Simulation summary

Compound & Space group & System & measured & Theory & Result \\
\hline
monoclinic SbSe₂ & C2/m & - & - & G₀W₀@r2SCAN (with r2SCAN's spin-orbit coupling added) & calculated E_g^dir (G0W0+SOC) 1.29 eV; calculated minimum direct gap minus fundamental gap from G0W0 with spin-orbit coupling 0.12 eV \\
rhombohedral Mg₃Al₂O₆ & R3̄m & - & - & DFT (r2SCAN) & bulk elastic modulus 111 GPa \\
orthorhombic ordered Mg₀.₇₅Zn₀.₂₅O & Cmmm & - & - & HSE06 with spin-orbit coupling where it matters, at 300 K & HSE06 electron DOS mass 0.33 m₀ \\
monoclinic Co₃NiSi₄(1 0 1) surface & Pm & - & - & DFT (r2SCAN) & E_surf 2.34 J/m² \\
KNa2BiTe3 & P213 & - & - & r2SCAN+rVV10 & volumetric mass density 4.80 g/cm^3; E_hull (compound itself excluded from the hull) 42 meV/atom; cohesive energy E_c 2.74 eV per atom \\
HfTaN3 & Pnma & - & - & DFT (r2SCAN) & cell volume per atom 10.5 Å³ per atom \\
chalcopyrite MgSiP₂ & I4̄2d & - & volume = 20.65 Å³/atom (diffraction) & HSEsol & cell volume per atom 20.5 Å³ per atom \\
monoclinic Ru₉Rh₆PdAu₈ & C2/m & - & - & DFT (r2SCAN) & enthalpy of formation 0.04 eV per atom \\
orthorhombic ordered Sc₀.₂₅Ga₀.₇₅N & Cmc2₁ & - & - & hybrid DFT (HSE06) & calculated energy band gap 3.62 eV \\
KAgF2 & R-3m & - & - & DFT (r2SCAN) & cell volume per atom 16.6 Å³ per atom \\
tetragonal KSrHfTaN₄ & P4/nmm & - & - & DFT (r2SCAN) & cell volume per atom 16.8 Å³ per atom \\
rhombohedral Hf₆Pt₇Ge₃As₄ & R3 & - & - & DFT (PBEsol) & enthalpy of formation -0.84 eV per atom \\
orthorhombic Ba₂BiO₂(AsO₄) & Cmc2₁ & - & - & DFT (r2SCAN) & volumetric mass density 5.75 g/cm^3; E_hull (compound itself excluded from the hull) 45 meV/atom; cohesive energy E_c 4.86 eV per atom \\
cubic Y₇Ni₂₂ & Fm3̄m & - & - & DFT (r2SCAN) & rigidity modulus 66 GPa; E 168 GPa \\
TiVGa6 & P4/mmm & - & - & r2SCAN+rVV10 & volumetric mass density 7.28 g/cm^3; E_hull (compound itself excluded from the hull) 31 meV/atom; cohesive energy E_c 3.82 eV per atom; density of states at the Fermi energy 0.25 per eV per atom \\
SiC & P21 & - & SiC (R3m): volume = 10.36 Å³/atom (diffraction) & DFT (r2SCAN) & cell volume per atom 10.4 Å³ per atom \\
Ta5Nb7 & Cmmm & - & - & DFT (r2SCAN) & mean E_vac for a set of vacancies 2.71 eV \\
HfTi2AlN & Cmcm & (001) surface & - & DFT (r2SCAN) & E_surf 2.13 J/m² \\
tetragonal Cu₂ZnSnS₄ & I4̄2m & - & Cu2ZnSnS4 (I-4): formation enthalpy = -467.6 kJ/mol & r2SCAN+rVV10 & enthalpy of formation -0.57 eV per atom \\
tetragonal Mn₄Ni₉Hg₆ & P4/m & - & - & DFT (r2SCAN) & rigidity modulus 41 GPa; E 112 GPa \\
tetragonal VW₄Ge₂Si(1 1 1) surface & I4/mcm & - & - & DFT (PBEsol) & vacuum work function 4.53 eV \\
YCu3O4 & Pm-3n & - & - & DFT (r2SCAN) & volumetric mass density 6.51 g/cm^3; E_hull (compound itself excluded from the hull) 69 meV/atom; cohesive energy E_c 5.02 eV per atom; density of states at the Fermi energy 0.35 per eV per atom \\
tetragonal Cu₂CdSnPo₄ & I4̄2m & - & - & r2SCAN+rVV10 & bulk elastic modulus 45 GPa \\
orthorhombic Pd₆InBi₁₁(0 3 1) surface & Pmm2 & - & - & RPBE & COOH adsorption energy (RPBE) 0.06 eV; HCOO adsorption energy (RPBE) -0.77 eV; COOH adsorption energy minus HCOO adsorption energy using the RPBE functional 0.84 eV \\